First-principles data

crystal	space group	case	experimental value	functional	computed band gap Eg [eV]
matlockite-type PbFBr	-	-	-	GW (G0W0@PBE)	4.01
In₂NP	#156	-	-	SCAN	0.00
face-centered cubic Au	-	+0.8% isotropic strain within the (001) plane	unstrained Au (Fm-3m): band gap 0 eV (a metal, no gap)	PBE	0.00
Zr₃TiSi₄	#6	uniaxial strain ε = -3% along [010]	-	optB86b-vdW	0.00
Pt₂SeTe₃	#6	-	-	PW91	0.00
BaMo₆S₈ Chevrel phase	-	-0.8% isotropic strain within the (0001) plane	-	WC	0.00
ZrPtSe₄	#10	at a pressure of 6 GPa	-	PBE0	0.00
Li₂TaNbO₆	#146	+2.25% isotropic strain within the (112̄0) plane	-	HSE06@PBE	5.30
GeSi5C6	P3m1	-	-	MS2	2.01
WMoO6	-	sheet, -1% biaxial strain in its plane	-	PBEsol	0.00
B1 SrS	-	uniaxial strain ε = +3% along [001]	unstrained SrS (Fm-3m): band gap 4.1 eV	r²SCAN	2.94
Ge₂ZrTiO₆	#123	-	-	HSE06	2.19